According to DD-RSH-CAM, orthorhombic BN (Fmm2) has a calculated band-gap energy of 5.90 eV. In experiments on BN (P63/mmc), the optical gap is 5.96 eV (luminescence excitation).
At the r²SCAN level, Cu3N (Pm-3m) (+3% uniaxial strain along [111], other dimensions held) shows a calculated band-gap energy of 0.28 eV. Experimentally, unstrained Cu3N (anti-ReO3, Pm-3m) has an optical gap of 1.92 eV (UV-vis absorption).
According to GGA-PBEsol, rhombohedral RbCeS2 (R-3m) (+2.4% [1-100] uniaxial strain, lateral dimensions fixed) has a calculated band-gap energy of 0.00 eV.
According to HSE, tetragonal Cs2SrPbBi2 (P-4m2) has a calculated band-gap energy of 0.00 eV.
At the r²SCAN+D3(BJ)-ATM level, rhombohedral K2BaMo2O8 (R-3m) (-2% uniaxial strain parallel to [1-100]) shows a calculated band-gap energy of 4.87 eV.
According to GW (G0W0 from r²SCAN), rhombohedral CO2 (R-3m) has a calculated band-gap energy of 10.89 eV.
According to HISS, hexagonal Pd2Cu3In (P-62m) (same cell size and shape as Au2Cu3In) has a calculated band-gap energy of 0.00 eV.
According to HSE, orthorhombic TiTaNbMo3 (Cmm2) has a calculated band-gap energy of 0.00 eV.
According to OFR2, rhombohedral Cs3K2AgSb2 (R-3m) has a calculated band-gap energy of 1.42 eV.
At the r²SCAN level, rhombohedral In3Al2P2Sb3 (R3m) shows a calculated band-gap energy of 0.00 eV.
According to PBEsol+DMFT, FeCo2AlC (P4/mmm) (+1% biaxial strain in the (100) plane) has a calculated band-gap energy of 0.00 eV.
At the WC level, cubic Pt3InC (Pm-3m) shows a calculated band-gap energy of 0.00 eV.
At the HSE level, tetragonal B2NP (I-42d) (+2% uniaxial strain parallel to [100]) shows a calculated band-gap energy of 3.15 eV.
According to HSE, cubic K2RbIrH6 (Fm-3m) has a calculated band-gap energy of 4.72 eV.
According to DSH, Na3Sr3AsSb2 (P-62m) (at 4.5 GPa) has a calculated band-gap energy of 1.95 eV.
At the r²SCAN level, cubic CoCu4In (F-43m) (remark: not the ground state) shows a calculated band-gap energy of 0.00 eV.